* FeCu7 in Fm-3m: MACE-MPA-0 (machine-learned potential) volume 12.1 Å³/atom
* MnFeCo3Ni3 in P4mm, (001) in-plane biaxial strain of +3.6%, no out-of-plane cell relaxation: PBEsol mean distance to the nearest neighbour 2.484 Å, shortest distance from Mn to its first shell of neighbours 2.514 Å, longest distance from Mn to its first shell of neighbours 2.553 Å
* Sr2AsBr in R-3m: BEEF-vdW lowest optical phonon at the zone centre (negative if imaginary) 58.94 cm⁻¹
* TiO2 in P63/mmc: G0W0+BSE binding energy of the lowest direct exciton 1.073 eV, energy of the lowest bright exciton 4.655 eV, refractive index at 589 nm with excitons 1.868 [measured: TiO2 (phase not stated): refractive index 2.555 (single crystal, at 690.7 nm, 298 K); TiO2 (rutile, P42/mnm): exciton binding energy 4 meV (1.6 K, approximate, 1s exciton peak below main edge, wavelength-modulated optical absorption)]
* Al3S4 in C2/m: MACE-MPA-0 (machine-learned potential) lowest optical phonon at the zone centre (negative if imaginary) 126.1 cm⁻¹
* Rb5RhTeO2 in P4/mmm: SevenNet-l3i5+D3(BJ) (machine-learned potential) volume 33.2 Å³/atom
* Cr2B in I4/mcm, -1% biaxial strain in the (001) plane: WC calculated band gap 0.00 eV [measured: unstrained Cr2B (tetragonal, I4/mcm): band gap 0 eV (metallic, no gap)]
* C2H12F6N2Si in C2/c: GW (G0W0@r²SCAN) calculated smallest direct gap 11.32 eV
* monoclinic L-histidine (C6H9N3O2): r²SCAN+D3(BJ) hole mass (harmonic mean over directions) 3.073 m_e
* L10 PtNi: PBEsol density of states within about 0.4 eV of the Fermi level 1.524 states/eV per atom, spin polarisation near the Fermi level -30.84 %, largest spin moment on one atom 0.674 μB [measured: Ni0.5Pt0.5 (alloy, Fm-3m): ordered moment 0.28 μB (for Ni, magnetic diffuse neutron scattering)]
* InGa3Al3As7 in R3m: HSE03+SOC calculated smallest direct gap 0.910 eV
* Ba4Zr3TiO12 in P4/mmm, external pressure of 2 GPa: PET-MAD-S 1.6 (machine-learned potential) volume 14.2 Å³/atom
* CsCoC4O4 in I-4, under biaxial strain of -1% in the (001) plane: DD-r²SCANH calculated band gap 6.67 eV
* W: LAK volume 16.5 Å³/atom [measured: volume 15.85 Å³/atom (diffraction)]
* MgHgS2 in P3m1: PBEsol+D3(BJ) calculated smallest direct gap 0.859 eV
* InAl7As8 in Pmm2: PBEsol (remark: doubtful) electron effective mass 0.35 m_e
* Mg2Cd8S6TeSe3 in Pm, external pressure of 6 GPa: PBEsol electron effective mass 0.13 m_e
* Cd2Zn2STe3 in R3m: HSE06 density 5.382 g/cm³, mean distance to the nearest neighbour 2.628 Å, lattice constant a 4.363 Å, lattice constant c 43.26 Å, mean distance from the Cd site to its 4 nearest neighbours 2.749 Å
* Rh5Cu2 in Immm: BEEF-vdW density of states within about 0.2 eV of the Fermi level 1.344 states/eV per atom
* Mg2AlBiO6 in R3, +0.8% biaxial strain in the (0001) plane: HSE06 strain normal to the (0001) plane -0.519 %
* Sr2Rh4NiP3 in P-4m2: PBEsol+DMFT largest lasting moment of a d shell in the paramagnet 0.229 μB, largest instantaneous moment of a d shell 1.187 μB, mass enhancement of the quasiparticles 1.336
* Ca2MgNi4Al3 in P-4m2: TPSS calculated band gap 0.00 eV
* Ga3N2Sb in R3: optB88-vdW (remark: doubtful: it includes the strain energy of another functional's geometry) formation energy 0.00 eV/atom
* Na2AgAuTe2 in P-6m2: HSE06 density of states within about 0.2 eV of the Fermi level 0.021 states/eV per atom, shear modulus (Hill average) 11.29 GPa, Young's modulus (Hill average) 30.20 GPa, elastic constant C11 88.83 GPa, elastic constant C12 59.12 GPa, elastic constant C13 10.89 GPa